Simulation summary

Q: What does r2SCAN0 give for CeNiC2 (Amm2, #38)?
A: The heat of formation is -0.4 eV per atom.

Task: estimate the PBEsol result for KV2O4(IO3)3 (Ima2, #46).
Answer: heat of formation -1.3 eV per atom

Task: estimate the MS2 result for MnGa4 (Im-3m, #229).
Answer: heat of formation -0.2 eV per atom

Q: What does r2SCAN+D4 give for C15 ScIr2 (Fd-3m, #227)?
A: The heat of formation is -0.8 eV per atom.
When it is measured, the formation enthalpy is -199 kJ/mol (by direct synthesis calorimetry).

Task: estimate the vdW-DF-cx result for orthorhombic HoCoO3.
Answer: heat of formation -2.5 eV per atom

Q: What does r2SCAN give for Tl2TeI6 (P2_1/c, #14)?
A: The heat of formation is -0.4 eV per atom.

Q: What does revPBE+D3 give for Cu3SbSe3 (Pnma, #62) (remark: it relaxed far from the starting structure)?
A: The heat of formation is -0.1 eV per atom.
Measurements on it find a formation enthalpy of -164 kJ/mol (at 298 K, by electromotive force measurements).

Q: What does HSE06 give for LiBa4Ga5Se12 (P-42_1c, #114)?
A: The heat of formation is -1.4 eV per atom.

Q: What does rVV10 give for perovskite KCoF3?
A: The heat of formation is -2.4 eV per atom.

Task: estimate the revTPSS result for LaNi12B6 (Cmc2_1, #36).
Answer: heat of formation -0.4 eV per atom

Task: estimate the optB86b-vdW result for A15 Cr3Ir.
Answer: heat of formation -0.1 eV per atom

Q: What does revPBE give for spinel CdSc2S4?
A: The heat of formation is -1.5 eV per atom.

Q: What does PET-OMATPES (a learned potential that was trained on r2SCAN), at its own relaxed structure and not DFT's give for B20 RuGe (P213)?
A: The heat of formation is -0.3 eV per atom.

Q: What does rVV10 give for half-Heusler LuPtBi (F-43m)?
A: The heat of formation is -0.9 eV per atom.

Task: estimate the r2SCAN0 result for BaHgS2 (Pmc21).
Answer: heat of formation -1.5 eV per atom

Task: estimate the vdW-DF2 result for cubic HgF2.
Answer: heat of formation -1.5 eV per atom
In the lab, HgF2 (Fm-3m) shows a formation enthalpy of -405 kJ/mol (298 K).

Q: What does r2SCAN+rVV10 give for CeRh3 (Pm-3m)?
A: The heat of formation is -0.6 eV per atom.

Task: estimate the revPBE+D3 result for Cs2SnP2Se6 (P2_1/c, #14).
Answer: heat of formation -0.6 eV per atom

Task: estimate the r2SCAN result for mullite-type BiMn2O5.
Answer: heat of formation -1.9 eV per atom

Task: estimate the MS2 result for Lu5In3 (P6_3/mcm, #193).
Answer: heat of formation -0.4 eV per atom

Q: What does BEEF-vdW, with its ensemble's spread give for alpha-BeCl2?
A: The heat of formation is -1.5 eV per atom.
As measured, it has a formation enthalpy of -494 kJ/mol, or -1.71 eV/atom (SiS2 type).

Q: What does r2SCAN+rVV10, corrected for spin-orbit coupling give for InSb-I?
A: The heat of formation is -0.2 eV per atom.
Experiment gives it a formation enthalpy of -30.5 kJ/mol (zincblende, 300 K).

Task: estimate the MACE-MPA-0 (a learned potential that was trained on PBE), at its own relaxed structure and not DFT's result for H4B2O4 (P21/c).
Answer: heat of formation -1.3 eV per atom
Experiment gives H4B2O4 (phase not stated) a formation enthalpy of -1410 kJ/mol, or -1.461 eV/atom (single crystal, 298.15 K, solution reaction calorimetry).

Q: What does r2SCAN+rVV10 give for cubic CsSnCl3 (Pm-3m)?
A: The heat of formation is -1.7 eV per atom.

Q: What does HSE06 give for KEuPSe4 (P2_1/m, #11)?
A: The heat of formation is -1.1 eV per atom.

Q: What does PBE+U give for LaVI5O16 (P2_1/c, #14)?
A: The heat of formation is -1.3 eV per atom.

Task: estimate the r2SCAN+D3 result for Cu2O(SO4) (C2/m, #12).
Answer: heat of formation -1.1 eV per atom
In experiments on Cu2O(SO4) (C2/m), the formation enthalpy is -917 kJ/mol (powder, 298.15 K, HCl solution calorimetry).

Q: What does PBEsol give for zinc-blende BeSe (F-43m, #216)?
A: The heat of formation is -0.8 eV per atom.

Task: estimate the PBE+U result for olivine LiMnPO4.
Answer: heat of formation -2.6 eV per atom

Q: What does SCAN give for CaZnOS (P63mc)?
A: The heat of formation is -2.1 eV per atom.

Q: What does PBEsol give for B1 GdN?
A: The heat of formation is -1.7 eV per atom.
When it is measured, the formation enthalpy is -331 kJ/mol (rock salt).

Task: estimate the BLYP result for La3LuSe6 (Pnnm, #58).
Answer: heat of formation -2.0 eV per atom